r2SCAN predicts that Ru3IrO8 (Cmmm) (-1% biaxial strain in the (010) plane) has a volume of 10.4 Å³/atom.

rev-vdW-DF2 gives Pt3TeSe5 (P31m) a volume of 21.4 Å³/atom.

PBEsol predicts that ordered NaAgSe<sub>0.25</sub>S<sub>0.25</sub>Te<sub>0.5</sub> (I4mm) (+1.2% isotropic strain within the (001) plane) (remark: doubtful: the gap is so narrow that the bands may be crossed or inverted) has a calculated smallest direct gap of 0.104 eV.

r²SCAN+rVV10 predicts that Zr<sub>8</sub>C<sub>3</sub>N<sub>5</sub> (C2/m) (ordering with C2/m symmetry, 29% of pairs unlike) has a formation energy of -1.70 eV/atom.

PBE predicts that Rb4FeSbCl12 (P4/mmm) (-2% biaxial strain in the (001) plane) has a calculated band gap of 0.00 eV.

PW91 gives KCrSe2 (R-3m) (+1.5% biaxial strain in the (0001) plane) a largest spin moment on one atom of 3.144 μB.

PBEsol+D3(BJ) predicts that ordered GaTe<sub>0.5</sub>Se<sub>0.25</sub>S<sub>0.25</sub> (P3m1) (-1.2% isotropic strain within the (0001) plane) has an energy relative to the unstrained cell of 2.408 meV/atom and a mean in-plane stress, positive in tension of -1.239 GPa.

PBEsol gives Fe<sub>5</sub>CoPtCu (P4/mmm) a density of states within about 0.2 eV of the Fermi level of 0.880 states/eV per atom, a spin polarisation near the Fermi level of -44.98 % and a largest spin moment on one atom of 2.574 μB.

GW (G0W0 from PBE) gives ordered In<sub>0.5</sub>Ga<sub>0.5</sub>N (P3m1) a calculated band gap of 0.76 eV. Measurements on In0.5Ga0.5N (alloy, wurtzite, P63mc) find a band gap of 1.75 eV (film, 295 K, optical absorption).

PBE predicts that AgCuAl<sub>4</sub> (P4/mmm) has a calculated band gap of 0.00 eV.

PET-MAD-S 1.6 (machine-learned potential) gives rammelsbergite (NiAs<sub>2</sub>) (Pnnm) (-0.8% isotropic strain within the (001) plane) an energy relative to the unstrained cell of 1.376 meV/atom and a mean in-plane stress, positive in tension of -1.709 GPa.

PET-OMAD-S (machine-learned potential) predicts that Al<sub>3</sub>P<sub>2</sub>As (P3m1) has a formation energy of -0.51 eV/atom.

LDA gives Li<sub>3</sub>As (P6/mmm) (remark: doubtful) a static dielectric constant of 8.4.

PBEsol predicts that KSrIn3P4 (P-43m) (remark: doubtful) has a hole mass (harmonic mean over directions) of 4.029 m_e.

PBE gives AlNbO<sub>4</sub> (Cmmm) (+1.6% isotropic strain within the (010) plane) a lattice constant a of 6.535 Å, a lattice constant b of 6.517 Å, a lattice constant c of 3.043 Å, a density of 4.712 g/cm³, a mean distance to the nearest neighbour of 1.970 Å and a shortest distance from O to its first shell of neighbours of 1.954 Å.

GFN1-xTB (tight binding) gives Al5P3As2 (I-4m2) a volume of 21.5 Å³/atom.

r2SCAN predicts that TaOsHgZn (P4mm) (external pressure of 8 GPa) has a density of states within about 0.2 eV of the Fermi level of 0.428 states/eV per atom and a mean Fermi velocity of 4.953 10⁵ m/s.

SCAN predicts that a sheet of Hf3TaS6Se2 (+6% biaxial strain in its plane) has a density of states within about 0.2 eV of the Fermi level of 0.396 states/eV per atom.

PET-MAD-S 1.6 (machine-learned potential) predicts that Hg (P6/mmm) has a volume of 27.2 Å³/atom. In the lab, Hg (P21/c) shows a volume of 45.13 Å³/atom (diffraction).

r2SCAN gives W<sub>2</sub>CAl (R-3m) a volume of 13.2 Å³/atom.

WC gives BaSrTi2O6 (P4/mmm) (remark: doubtful) a hole mass (harmonic mean over directions) of 1.138 m_e.

PBE gives CaMg2Sb2 (P-3m1) (-0.5% uniaxial strain along [11-20]) a lowest optical phonon at the zone centre (negative if imaginary) of 75.00 cm⁻¹, a mean electronic relative permittivity of 10.67 and a long-wavelength refractive index (mean over directions) of 3.266.

r2SCAN gives CdPb<sub>3</sub>S<sub>2</sub>Te<sub>2</sub> (Cmm2) a density of 7.361 g/cm³, a mean distance to the nearest neighbour of 2.909 Å, a lattice constant a of 8.584 Å, a lattice constant b of 12.69 Å, a lattice constant c of 4.364 Å and a mean distance from the Pb site to its 4 nearest neighbours of 3.055 Å.

r2SCAN gives MoCoNiSi<sub>3</sub> (R3m) a density of states within about 0.2 eV of the Fermi level of 0.626 states/eV per atom.

AM05 gives BaGe (Cmcm) (remark: doubtful) a mean Fermi velocity of 3.526 10⁵ m/s.

PBEsol gives CuCoS<sub>2</sub> (R-3m) a formation energy of -0.26 eV/atom.

LDA gives PtCuAl (F-43m) a volume of 15.8 Å³/atom.

PBE predicts that marcasite-type RuAs<sub>2</sub> (Pnnm) (+2.4% isotropic strain within the (001) plane) has a volume of 18.0 Å³/atom. When unstrained RuAs2 (Pnnm) is measured, the volume is 16.61 Å³/atom (diffraction).

PET-OMAD-S (machine-learned potential) predicts that Hf3TiAl2C2 (P-3m1) (+1.5% biaxial strain in the (0001) plane) has a volume of 16.0 Å³/atom.

MACE-MPA-0 (machine-learned potential) gives a sheet of NbTe2 a mean in-plane Young's modulus of the sheet of 58.25 N/m.

PBEsol gives In2Ca2AsSb (P4mm) a formation energy of -0.57 eV/atom.

r2SCAN gives MgCd<sub>2</sub>Zn<sub>3</sub>O<sub>6</sub> (Cm) (+1.2% isotropic strain within the (100) plane) a calculated band gap of 0.98 eV.